| crystal | symmetry | case | experiment | theory | remark | result |
|---|---|---|---|---|---|---|
| tetragonal ordered Sn0.5Ge0.5Te | P4/mmm | - | - | DFT-LDA | doubtful | c44 22.36 GPa; Poisson's ratio (Voigt–Reuss–Hill average) 0.228; longitudinal sound velocity vl (polycrystalline) 3.950 km s⁻¹; polycrystalline shear wave velocity 2.345 km s⁻¹; Debye temperature from elastic constants 254.3 K |
| tetragonal Ca2PdO2Cl2 | I4/mmm | - | - | SevenNet-0 (machine-learned potential) | - | c44 4.99 GPa; Poisson's ratio (Voigt–Reuss–Hill average) 0.385 |
| cubic ordered Ta0.5Nb0.5 | Pm-3m | 4 GPa | Ta0.5Nb0.5 (alloy, Im-3m) at ambient pressure: Debye temperature = 261 K | DFT (PBE) | - | c44 51.98 GPa; Poisson's ratio (Voigt–Reuss–Hill average) 0.374; longitudinal sound velocity vl (polycrystalline) 4.631 km s⁻¹; polycrystalline shear wave velocity 2.079 km s⁻¹; Debye temperature from elastic constants 267.3 K |
| tetragonal SrFeNO2 | P4/mmm | - | - | PET-OMat-S (machine-learned potential) | - | c44 40.64 GPa |
| calcite-type GaBO3 | R-3c | - | - | PET-OMat-S (machine-learned potential) | - | c44 66.69 GPa; Poisson's ratio (Voigt–Reuss–Hill average) 0.270; longitudinal sound velocity vl (polycrystalline) 7.997 km s⁻¹; polycrystalline shear wave velocity 4.489 km s⁻¹; Debye temperature from elastic constants 716.9 K |
| MoCuCo2 | P4/mmm | - | - | SevenNet-0 (machine-learned potential) | doubtful: it relaxed to a cell whose proportions differ from the given one's by over 8% | c44 54.50 GPa; Poisson's ratio (Voigt–Reuss–Hill average) 0.404 |
| cubic NiSi2 | Fm-3m | - | - | DFT (PBE) | - | c44 70.84 GPa |
| rhombohedral Nb4AlN5 | R-3m | - | - | MACE-MPA-0 (machine-learned potential) | - | c44 148.1 GPa |
| tetragonal TiAgPt2 | P4/mmm | - | - | EAM (force field) | - | c44 65.27 GPa; Poisson's ratio (Voigt–Reuss–Hill average) 0.388; longitudinal sound velocity vl (polycrystalline) 4.102 km s⁻¹; polycrystalline shear wave velocity 1.757 km s⁻¹; Debye temperature from elastic constants 235.9 K |
| SnGeSSe | P3m1 | - | - | DFT (PBEsol) | - | c44 18.55 GPa; Poisson's ratio (Voigt–Reuss–Hill average) 0.279; longitudinal sound velocity vl (polycrystalline) 3.051 km s⁻¹; polycrystalline shear wave velocity 1.688 km s⁻¹; Debye temperature from elastic constants 194.7 K |
| Mg4PCl5 | P-62m | - | - | PET-OMAD-S (machine-learned potential) | - | c44 17.67 GPa; Poisson's ratio (Voigt–Reuss–Hill average) 0.357; longitudinal sound velocity vl (polycrystalline) 4.919 km s⁻¹; polycrystalline shear wave velocity 2.319 km s⁻¹; Debye temperature from elastic constants 268.9 K |
| tetragonal Li5GaN2Te | P4/mmm | - | - | PET-OMat-S (machine-learned potential) | - | c44 13.52 GPa |
| trigonal Co2PCl | P3m1 | - | - | PET-OMat-S (machine-learned potential) | - | c44 5.45 GPa; Poisson's ratio (Voigt–Reuss–Hill average) 0.407 |
| trigonal Zr2VCN2 | P-3m1 | - | - | SevenNet-0 (machine-learned potential) | - | c44 52.83 GPa; Poisson's ratio (Voigt–Reuss–Hill average) 0.407; longitudinal sound velocity vl (polycrystalline) 7.196 km s⁻¹; polycrystalline shear wave velocity 2.850 km s⁻¹; Debye temperature from elastic constants 426.7 K |
| cubic Cs2CdPbI6 | Fm-3m | - | - | DFT-LDA | - | c44 5.80 GPa; Poisson's ratio (Voigt–Reuss–Hill average) 0.333; longitudinal sound velocity vl (polycrystalline) 2.690 km s⁻¹; polycrystalline shear wave velocity 1.346 km s⁻¹; Debye temperature from elastic constants 128.7 K |
| B2 CoAl | Pm-3m | lattice fixed to that of CoFe | unstrained CoAl (Pm-3m): Debye temperature = 630 K (calorimetric, adiabatic low-temperature calorimetry) | r2SCAN meta-GGA | - | c44 155.8 GPa; maximum spin magnetic moment on a single atom 0.215 μ_B; Poisson's ratio (Voigt–Reuss–Hill average) 0.248; longitudinal sound velocity vl (polycrystalline) 7.246 km s⁻¹; polycrystalline shear wave velocity 4.192 km s⁻¹; Debye temperature from elastic constants 614.7 K |
| hexagonal Zr4AlN3 | P63/mmc | - | - | MACE-MPA-0 (machine-learned potential) | - | c44 112.0 GPa |
| tetragonal InBSb2 | P-4m2 | - | - | DFT (PBE) | - | c44 34.12 GPa; Poisson's ratio (Voigt–Reuss–Hill average) 0.297; calculated Vickers hardness (empirical relation) 3.902 GPa; longitudinal sound velocity vl (polycrystalline) 3.933 km s⁻¹; polycrystalline shear wave velocity 2.113 km s⁻¹; Debye temperature from elastic constants 235.7 K |
| rhombohedral PbSnTe2 | R-3m | - | Pb0.50Sn0.50Te (alloy, NaCl type, Fm-3m): Debye temperature = 181.7 K (6.8e+19 carriers per cm³, from elastic constants) | PET-OMat-S (machine-learned potential) | - | c44 34.21 GPa; Poisson's ratio (Voigt–Reuss–Hill average) 0.279; longitudinal sound velocity vl (polycrystalline) 3.013 km s⁻¹; polycrystalline shear wave velocity 1.667 km s⁻¹; Debye temperature from elastic constants 170.3 K |
| trigonal CoCu3Al4 | P3m1 | - | - | PET-OMat-S (machine-learned potential) | - | c44 33.86 GPa; Poisson's ratio (Voigt–Reuss–Hill average) 0.343; longitudinal sound velocity vl (polycrystalline) 5.410 km s⁻¹; polycrystalline shear wave velocity 2.643 km s⁻¹; Debye temperature from elastic constants 370.2 K |
| rhombohedral TiSi4C5 | R3m | - | - | PET-MAD-S 1.6+D3(BJ) (machine-learned potential) | - | c44 94.60 GPa; Poisson's ratio (Voigt–Reuss–Hill average) 0.223; longitudinal sound velocity vl (polycrystalline) 10.62 km s⁻¹; polycrystalline shear wave velocity 6.343 km s⁻¹; Debye temperature from elastic constants 946.8 K |
| MgTiAgTl | F-43m | - | - | DFT (PBE) | - | c44 46.27 GPa; Poisson's ratio (Voigt–Reuss–Hill average) 0.320; longitudinal sound velocity vl (polycrystalline) 3.802 km s⁻¹; polycrystalline shear wave velocity 1.955 km s⁻¹; Debye temperature from elastic constants 241.5 K |
| AgPt2YO4 | I4/mmm | - | - | MACE-MPA-0 (machine-learned potential) | - | c44 19.16 GPa; Poisson's ratio (Voigt–Reuss–Hill average) 0.385 |
| rhombohedral ordered InP0.25As0.75 | R3m | - | - | MACE-MPA-0 (machine-learned potential) | - | c44 19.23 GPa; Poisson's ratio (Voigt–Reuss–Hill average) 0.326; calculated Vickers hardness (empirical relation) 3.364 GPa; longitudinal sound velocity vl (polycrystalline) 4.097 km s⁻¹; polycrystalline shear wave velocity 2.083 km s⁻¹; Debye temperature from elastic constants 226.4 K |
| trigonal Hf5ZrN6 | P-3m1 | - | - | PET-OMat-S (machine-learned potential) | - | c44 166.6 GPa; Poisson's ratio (Voigt–Reuss–Hill average) 0.271; longitudinal sound velocity vl (polycrystalline) 5.841 km s⁻¹; polycrystalline shear wave velocity 3.272 km s⁻¹; Debye temperature from elastic constants 477.2 K |
| trigonal IrCuAl3 | P3m1 | - | - | PET-OMat-S (machine-learned potential) | - | c44 68.40 GPa |
| tetragonal MnCoNi6 | P4/mmm | - | - | PET-OMat-S (machine-learned potential) | - | c44 129.7 GPa; Poisson's ratio (Voigt–Reuss–Hill average) 0.284; longitudinal sound velocity vl (polycrystalline) 5.884 km s⁻¹; polycrystalline shear wave velocity 3.230 km s⁻¹; Debye temperature from elastic constants 480.9 K |
| WC-type NbN | P-6m2 | - | - | PET-MAD-S 1.6 (machine-learned potential) | - | c44 197.8 GPa |
| trigonal LaPIn2O6 | P-3m1 | - | - | MACE-MPA-0+D3(BJ) (machine-learned potential) | - | c44 50.12 GPa; Poisson's ratio (Voigt–Reuss–Hill average) 0.358; longitudinal sound velocity vl (polycrystalline) 5.539 km s⁻¹; polycrystalline shear wave velocity 2.603 km s⁻¹; Debye temperature from elastic constants 358.8 K |
| trigonal AuGa2 | P-3m1 | - | AuGa2 (CaF2 type, Fm-3m): Debye temperature = 192 K (calorimetric, from 1.4-4.2 K heat capacity, low-temperature calorimetry) | PET-OMat-S (machine-learned potential) | - | c44 29.29 GPa; Poisson's ratio (Voigt–Reuss–Hill average) 0.345; longitudinal sound velocity vl (polycrystalline) 3.055 km s⁻¹; polycrystalline shear wave velocity 1.484 km s⁻¹; Debye temperature from elastic constants 187.5 K |
| trigonal Mn3Co6Ga2Ge | P-3m1 | - | - | MACE-MPA-0 (machine-learned potential) | - | c44 78.64 GPa |
| tetragonal YInN2 | P4/mmm | lattice fixed to that of YScN2 | - | PET-OMat-S (machine-learned potential) | - | c44 99.85 GPa |